tetragonal rutile VO₂ by DFT-PBEsol -> volume 9.6 Å³/atom; vs measured: volume 9.77 Å³/atom (diffraction)
LuCuS₂ (P3m1) by PET-OMAD-S (machine-learned potential) -> volume 18.7 Å³/atom; vs measured: LuCuS2 (Pnma): volume 20.06 Å³/atom (diffraction)
PdTe₂ (Pa-3) by DFT-PBE -> volume 24.9 Å³/atom; vs measured: PdTe2 (P-3m1): volume 23.90 Å³/atom (113 K, diffraction)
Zn₂SnGeN₄ (Pc) by DFT-PBE -> volume 13.0 Å³/atom
ferroelectric LiTaO₃ (R3c) by DFT-r2SCAN -> volume 10.5 Å³/atom; vs measured: volume 10.56 Å³/atom (diffraction)
Ga₃AlIn₂N₆ (P31m) by DFT-r2SCAN -> volume 12.5 Å³/atom
Mn₂ZrSnO₆ (R3) by DFT-PBEsol (remark: not the ground state) -> volume 12.0 Å³/atom
GaAl₄AsP₄ (I-4) by DFT-PBEsol -> volume 20.9 Å³/atom
Al5InP2As3Sb (P1) by DFT-r2SCAN -> volume 23.9 Å³/atom
InAlO₃ (Cm) by MACE-MPA-0 (machine-learned potential) -> volume 11.8 Å³/atom
KYO₂ (R-3m) by MACE-MPA-0 (machine-learned potential) -> volume 16.6 Å³/atom
sphalerite-type CdSe by Stillinger-Weber (force field) -> volume 27.7 Å³/atom; vs measured: CdSe (P63mc): volume 28.05 Å³/atom (diffraction)
Mg5ZnSi2O10 (C2/m) by rigid-ion Morse (force field) -> volume 10.7 Å³/atom
Al2InGa3N6 (C2/m) by DFT-PBE -> volume 9.9 Å³/atom
rocksalt YAs by DFT-PBE -> volume 24.7 Å³/atom; vs measured: volume 24.21 Å³/atom (diffraction)
RuRhAl₂ (P4/mmm) by DFT-PBEsol -> volume 13.1 Å³/atom
spinel SiGe₂N₄ by PET-MAD-S 1.6 (machine-learned potential) -> volume 9.3 Å³/atom
quartz (SiO₂) (P3₁21) by non-SCC DFTB (tight binding) -> volume 12.3 Å³/atom; vs measured: volume 12.55 Å³/atom (diffraction)
Zr₂Se₃S₃ (Pm) by PBE+D3(BJ) -> volume 21.8 Å³/atom
Fe₂S₃ (R-3c) by DFT-PBE -> volume 13.8 Å³/atom
ScInGa₄Al₆N₁₂ (P1) by MACE-MPA-0 (machine-learned potential) -> volume 11.7 Å³/atom
Li2H2SO5 (P21) by MACE-MPA-0 (machine-learned potential) -> volume 11.1 Å³/atom; vs measured: volume 10.33 Å³/atom (diffraction)
BiVC₂ (P6₃mc) by PET-OMat-S+D3(BJ) (machine-learned potential) -> volume 16.2 Å³/atom
rock-salt TiN (Fm-3m) by DFT-PBE -> volume 9.6 Å³/atom; vs measured: volume 9.49 Å³/atom (diffraction)
BaBiO2Cl (Cmcm) by DFT-PBEsol -> volume 21.3 Å³/atom
Cd₂SSe (P4/mmm) by DFT-r2SCAN -> volume 21.6 Å³/atom
HfTiMoN₃ (Pm) by DFT-r2SCAN -> volume 10.5 Å³/atom
HfZrN₂ (P4/mmm) by SevenNet-0 (machine-learned potential) -> volume 12.0 Å³/atom
Hf3TiN4 (Pm-3m) by DFT (LDA) -> volume 10.7 Å³/atom
MgZnIn₄S₈ (F-43m) by PBEsol+D3(BJ) -> volume 21.0 Å³/atom
BaNi₂As₂ (C2/m) by MACE-MPA-0 (machine-learned potential) -> volume 20.4 Å³/atom
K₄TiO₄ (P-1) by MACE-MPA-0 (machine-learned potential) -> volume 19.6 Å³/atom